{"compound": "intermetallic HfCrPd6", "space_group": "P4/mmm", "method": "MACE-MPA-0 (machine-learned potential)", "formation energy per atom [eV atom⁻¹]": -0.5}
{"compound": "TiRhCoCu", "space_group": "Pmmm", "method": "LDA", "magnetic moment per atom [Bohr magnetons per atom]": 0.1}
{"compound": "Ca6Cd2N", "space_group": "Fm-3m", "system": "-0.5% biaxial strain in the (111) plane", "method": "BEEF-vdW", "calculated electronic band gap [eV]": 0.0}
{"compound": "AgCdSbS4", "space_group": "I-4", "system": "on the lattice of AgCdPS4", "method": "LDA", "calculated electronic band gap [eV]": 0.6}
{"compound": "iron cobalt nitride Fe3CoN4", "space_group": "P-43m", "system": "(001) biaxial strain, ε = +1.5%", "method": "HSE06", "D(E) averaged from about 0.2 eV below to about 0.2 eV above E_F [states/eV per atom]": 0.221}
{"compound": "CoPt2NiAl4", "space_group": "Cmmm", "method": "r2SCAN", "D(E) averaged from about 0.2 eV below to about 0.2 eV above E_F [states/eV per atom]": 0.430}
{"compound": "CaHfSiO5", "space_group": "C2/c", "method": "HSE06+BSE", "binding energy of the lowest zero-momentum exciton [eV]": 0.967, "excitation energy of the lowest-lying bright excitonic state [eV]": 5.784, "index of refraction n at a wavelength of 589 nm accounting for electron-hole attraction": 1.912}
{"compound": "intermetallic UCoGa5", "space_group": "P4/mmm", "system": "uniaxially strained by +2% along [001]", "method": "r2SCAN+SOC", "volume per atom [Å³/atom]": 17, "experimental value": "unstrained UCoGa5 (P4/mmm): volume = 17.21 Å³/atom (diffraction)"}
{"compound": "cesium copper fluoride CsCuF6", "space_group": "R-3", "method": "HSE06", "volume per atom [Å³/atom]": 18}
{"compound": "intermetallic TiCoPtAl", "space_group": "Pmma", "system": "+1.5% strain along [010], no Poisson relaxation", "method": "EAM (force field)", "E_strain [meV atom⁻¹]": 2.016, "stress along the uniaxial loading direction (positive for tension) [GPa]": 2.912}
{"compound": "La3Ag2NiSn3", "space_group": "P-62m", "method": "HSE06", "volume per atom [Å³/atom]": 25}
{"compound": "GeClBr", "space_group": "C2/m", "system": "at 6 GPa", "method": "DSH", "calculated electronic band gap [eV]": 3.1}